Computed values

Calculations on Sc$_6$SbS$_5$ (space group C2/m) with DFT-r2SCAN yield a formation enthalpy of -1.9 eV/atom.
Calculations on CrB-type YbSi with DFT-r2SCAN yield a formation enthalpy of -0.7 eV/atom. Measurements on YbSi (Cmcm) find a formation enthalpy of -0.5296 eV/atom (298 K, Knudsen effusion mass spectrometry and weight loss).
Calculations on Pt$_6$ZnIn (space group P4/mmm) with DFT-r2SCAN yield a formation enthalpy of -0.4 eV/atom.
Calculations on GeV$_2$O$_6$ (space group P4$_2$/mnm) with DFT-HSE06 yield a formation enthalpy of -2.3 eV/atom.
With DFT-r2SCAN, we obtain for Ba24Sc23InO60 (space group Pm) a formation enthalpy of -3.4 eV/atom.
With DFT-PBEsol, we obtain for CaAg$_2$Al$_3$ (space group P6/mmm) a formation enthalpy of -0.3 eV/atom.
With r2SCAN+rVV10, we obtain for Bi$_4$As$_3$Se (space group Pm) a formation enthalpy of -0.1 eV/atom.
With DFT-r2SCAN, we obtain for BaCu$_2$SnSe$_4$ (barium copper tin selenide) (space group Ama2) a formation enthalpy of -0.9 eV/atom.
With DFT-r2SCAN, we obtain for Fe$_4$Si (space group I4/m) a formation enthalpy of -0.1 eV/atom.
Calculations on Li$_4$Ca$_3$P$_4$ (space group Immm) with DFT-HSE06 yield a formation enthalpy of -1.0 eV/atom.
With DFT-r2SCAN, we obtain for LiPd$_6$As (space group P4/mmm) a formation enthalpy of -0.2 eV/atom.
With r2SCAN+rVV10, we obtain for SnS$_2$ (stannic sulfide) (space group I$\bar{4}$2d) a formation enthalpy of -0.4 eV/atom. Measurements on SnS2 (P-3m1) find a formation enthalpy of -40 kcal/mol, or -0.578 eV/atom (298 K).
With r2SCAN+rVV10, we obtain for Li2CaSiSe4 (space group I-42m) a formation enthalpy of -1.3 eV/atom.
With HSEsol, we obtain for Cu2ZnSnSe3S (space group P1) a formation enthalpy of -0.5 eV/atom.
Calculations on MgAl$_2$SiN$_4$ (space group I$\bar{4}$2m) with DFT-r2SCAN yield a formation enthalpy of -1.5 eV/atom.
With DFT-r2SCAN, we obtain for Sr4(CN2)N2 (space group Pnma) a formation enthalpy of -0.8 eV/atom.